Computed values

[r2SCAN-L] monoclinic RuFeP2 (ruthenium iron phosphide) (P2_1/m): calculated VBM–CBM gap = 0.0 eV
[HSE] hexagonal GdH3 (gadolinium hydride) (P6_3/mmc), +2% equibiaxial strain in (0001): calculated VBM–CBM gap = 0.0 eV; vs experiment: GdH3 (P-3c1): optical gap 2.55 eV (at an unstated temperature, by optical transmission, on a film)
[M06-2X] monoclinic Pb3GeO8 (P2): calculated VBM–CBM gap = 3.9 eV
[LAK] SrAuAl2Ge (I4mm), at 1.5 GPa: calculated VBM–CBM gap = 0.0 eV
[rSCAN] InGa3PSb3 (P3m1): calculated VBM–CBM gap = 0.0 eV
[r2SCANh] Ruddlesden-Popper Ba2SnO4: calculated VBM–CBM gap = 4.3 eV
[HSE06+D3] monoclinic C2H10N2OS3W (P2_1/c): calculated VBM–CBM gap = 3.5 eV
[HSE06+D3] monoclinic C8H4N2 (P2_1/c): calculated VBM–CBM gap = 4.3 eV
[r²SCAN] Y3RhAgPdGa3 (P-6), -0.75% uniaxial strain along [11-20]: calculated VBM–CBM gap = 0.0 eV
[HSE] trigonal Hf6GaAs2 (hafnium gallium arsenide) (P3): calculated VBM–CBM gap = 0.0 eV
[MN15] monoclinic HgN2 (mercury nitride) (C2/m): calculated VBM–CBM gap = 2.1 eV
[GGA-PBEsol] CuCoSnSe4 (Imma), +3% biaxial strain in the (001) plane, other dimensions held: calculated VBM–CBM gap = 0.0 eV
[GGA-PBEsol] tetragonal Na2ZnSiSe4 (I-42m), fixed Na2CdSiSe4 cell: calculated VBM–CBM gap = 0.8 eV
[r²SCAN] Sr3Mg2P4 (C2/m) (remark: doubtful: the gap is so narrow that the bands may be crossed or inverted): calculated VBM–CBM gap = 0.1 eV
[sX-LDA] wurtzite-stannite Cu2CdGeS4 (Pmn2_1), ε_[001] = +1.6%, uniaxial: calculated VBM–CBM gap = 1.8 eV; vs experiment: unstrained Cu2CdGeS4 (Pmn21): band gap 2.04 eV (powder, external quantum efficiency edge)
[HSE] cubic CuF2 (copper fluoride) (Pa-3): calculated VBM–CBM gap = 0.0 eV
[rev-vdW-DF2] rhombohedral Au2Ga2S3Se (R3m), fixed In2Ga2S3Se cell: calculated VBM–CBM gap = 0.0 eV
[HSE] rhombohedral W-Cu compound W6Cu7 (R-3m), +3% [1-100] uniaxial strain, lateral dimensions fixed: calculated VBM–CBM gap = 0.0 eV
[WC] HfGeO4 (C2/m): calculated VBM–CBM gap = 3.4 eV
[HSE06@PBE] tetragonal KLaSn2O6 (potassium lanthanum tin oxide) (P4/mmm), ε_[100] = +2.4%, uniaxial: calculated VBM–CBM gap = 3.0 eV
[HSE] tetragonal BaPd2Sb2 (barium palladium antimonide) (I4/mmm), ε_[100] = +2.4%, uniaxial: calculated VBM–CBM gap = 0.0 eV
[HSE] orthorhombic Sc4CSeS2 (Fmmm): calculated VBM–CBM gap = 0.0 eV
[HSE] V4O9 (Pnma), +1.5% uniaxial strain along [010], other dimensions held (remark: doubtful: the run may have ended in a false, metastable or unconverged electronic or spin state): calculated VBM–CBM gap = 0.0 eV
[GGA-PBEsol] rhombohedral Au (R-3m): calculated VBM–CBM gap = 0.0 eV; vs experiment: Au (Fm-3m): band gap 0 eV (a metal, no gap)
[GGA-PBEsol] tetragonal Co-Rh-Zn compound Co4Rh5Zn (P4/mmm), +2% [100] uniaxial strain, lateral dimensions fixed: calculated VBM–CBM gap = 0.0 eV
[DFT-LDA] orthorhombic Ga2S2ClI (Pmm2): calculated VBM–CBM gap = 0.6 eV
[DFT-LDA] trigonal Sn2PtS3Se3 (P3m1), ε_[1-100] = +1%, uniaxial: calculated VBM–CBM gap = 0.2 eV
[MVS] tetragonal Sc-Pt-Sn compound Sc5Pt4Sn (P4/mmm), ε_[100] = +2.4%, uniaxial: calculated VBM–CBM gap = 0.0 eV
[GGA-PBEsol] SnGe4Si7 (P3m1), +3% biaxial strain in the (0001) plane, other dimensions held: calculated VBM–CBM gap = 0.0 eV
[GGA-PBEsol] monoclinic Y-Co-Ni-Sn compound Y4CoNi3Sn2 (Cm), -0.5% equibiaxial strain in (010): calculated VBM–CBM gap = 0.0 eV
[HSE] orthorhombic Cu4In4Se7S (Imm2), -3.6% [010] uniaxial strain, lateral dimensions fixed: calculated VBM–CBM gap = 0.8 eV
[GGA-PBEsol] orthorhombic Pt-Ga compound Pt5Ga3 (Pbam), ε_[001] = -2%, uniaxial: calculated VBM–CBM gap = 0.0 eV